DFT results

PdF5 (space group C2/c), V_F^× defect (site 3 of 3), 36 atoms per supercell by r2SCAN+rVV10 => density of states within about 0.4 eV of the Fermi level 0.776 states/eV per atom
CrPd2O6 (space group C2/m), two-dimensional crystal, 2-layer by HISS => net magnetic moment 0.2 μB/atom
TaNbCAs (space group P-6m2), Ga_As defect (next to 6 Nb), substituted fraction x = 1/8 by r2SCAN meta-GGA => lattice constant a 3.328 Å, lattice constant c 11.92 Å, mean distance from the doped site to its 6 nearest neighbours 2.703 Å, change in volume per atom -0.063 %
SrGa6 (space group P4/mmm), neutral Ga vacancy (3-fold site), 28-atom cell by DFT (PBEsol) => mean outward shift of the defect site's first shell of neighbours -0.502 Å, largest shift of a host atom 1.000 Å
CaLaRh2Sn4 (space group P-1) by AM05 => density of states within about 0.4 eV of the Fermi level 0.437 states/eV per atom
Ba4Au5Ge3 (space group Cm), V_Ge^× defect (next to 3 Au), 36 atoms per supercell by DFT (PBEsol) => density of states within about 0.4 eV of the Fermi level 0.424 states/eV per atom
Ga4Sb3As (space group Cm) by DFT (PBEsol) => volume 27 Å³/atom
Hf4Fe(100) (space group I4/m), 7.7 Å thick by LDA+SOC => work function 3.7 eV
Ta2Ni3(110) (space group P4/nmm), 4.4 Å thick by HSE06 hybrid DFT => work function 4.5 eV
MgZn5S3Se3 (space group Cm), P_S defect (next to 2 Mg and 2 Zn), P doping level: 11.1% by r2SCAN50 => net spin moment of the cell 1 μB, largest spin moment on one atom 0.318 μB
NiAs-type baria (space group P63/mmc), Lu_Ba defect, Lu doping level: 12.5% by HSE06 hybrid DFT (remark: doubtful: the k-mesh, or the interpolation on it, may be too coarse) => theoretical widest gap near the Fermi level 3.700 eV, net spin moment of the cell 0.250 μB, largest spin moment on one atom 0.011 μB; vs expt.: undoped BaO (phase not stated): band gap = 3.98 eV (2 K, direct, at X)
Y4Ni3Bi8 (space group P-4m2), V_Ni^× defect (site 3 of 3), 30 atoms per supercell by DFT-LDA => density of states within about 0.4 eV of the Fermi level 0.589 states/eV per atom
ZrNiCuZn (space group F-43m), V_Ni^× defect, 32 atoms per supercell by DFT (PBEsol) => density of states within about 0.4 eV of the Fermi level 0.684 states/eV per atom
GaSiO3(11-20) (space group P-31m), 9.4 Å thick by HSEsol => ionization energy 8.2 eV
YRhZn4 (space group F-43m) by DFT-LDA => theoretical widest gap near the Fermi level 0.328 eV, theoretical gap between filled and empty levels 0.328 eV
PbCd5S2Se4 (space group Cm), V_Cd^× defect (site 5 of 5), 36 atoms per supercell by DD-r2SCANH => theoretical widest gap near the Fermi level 0.981 eV, theoretical gap between filled and empty levels 0.935 eV
AlSnS2(11-20) (space group R-3m), 5.2 Å thick by HSE06 hybrid DFT => theoretical band gap 0.0 eV
CsF2 (space group I4/mmm), (001) surface, 14.2 Å film by r2SCAN meta-GGA => surface energy 0.1 J/m2
Hf4Sb2AsP, (11-20) surface slab, ~8 Å thick, outermost P replaced by Bi by r2SCAN meta-GGA => work function 4.2 eV
Fe5Co6Si (space group Immm) by DFT (PBEsol) => bulk modulus 216 GPa
UAsS (space group P4/nmm), H_i^× defect, 24 atoms per supercell by DFT (PBEsol) => largest shift of a host atom 0.139 Å
TiVCl6 (space group C2/m), Cd_V defect, substituted fraction x = 1/4 by vdW-DF-cx (remark: doubtful: it includes the strain energy of another functional's geometry) => substitution energy 1.2 eV
NiCo2Se4(010) (space group C2/m), 3.5 Å thick by optPBE-vdW (remark: doubtful: it includes the strain energy of another functional's geometry) => surface energy 0.4 J/m2
AgNCO (space group P21/m), Ni_Ag defect, substituted fraction x = 1/8 by rVV10 => lattice constant a 3.342 Å, lattice constant b 6.282 Å, lattice constant c 5.579 Å, mean distance from the doped site to its 2 nearest neighbours 1.898 Å, change in volume per atom -3.262 %
Hf3ZrC4 (space group P4/mmm), Nb substituting for Hf (site 1 of 2), 1 in 12 by r2SCAN+rVV10+SOC (remark: doubtful: it includes the strain energy of another functional's geometry) => substitution energy 0.7 eV
Mg4Rh2Ag3 (space group P-3m1), (0001) surface, 8.4 Å film by DFT-LDA => work function 4.1 eV
Cu2SiS3 (space group Cmc21) by r2SCAN meta-GGA => theoretical band gap 1.5 eV; vs expt.: Cu2SiS3 (Cc): band gap = 2.56 eV (powder)
In2AlF6(010) (space group C2/m), 10.8 Å thick by DFT (PBEsol) => surface energy 0.2 J/m2
barium carbonate (space group Ama2) by HSE06 hybrid DFT => theoretical widest gap near the Fermi level 5.946 eV, theoretical gap between filled and empty levels 5.946 eV
MnNiN2 (space group I-42d), Cu_Ni defect, substituted fraction x = 1/8 by DFT-LDA => density of states within about 0.4 eV of the Fermi level 0.698 states/eV per atom
AsTe2, (0001) surface slab, ~11 Å thick, outermost Te replaced by S by DFT-LDA (remark: doubtful) => work function 5.5 eV
Al5P3AsSb (space group R3m), Te_P defect (site 2 of 3), substituted fraction x = 1/12 by r2SCAN meta-GGA (remark: doubtful) => net spin moment of the cell 0.333 μB, largest spin moment on one atom 0.011 μB